1. tetra-auricupride (AuCu), uniaxial [110] strain of +0.8%: PBEsol volume 14 Å³/atom; vs experiment: unstrained AuCu (P4/mmm): volume = 14.39 Å³/atom (diffraction)
2. BaSrRu2O6 (P3m1): r2SCAN density of states within about 0.2 eV of the Fermi level 0.695 states/eV per atom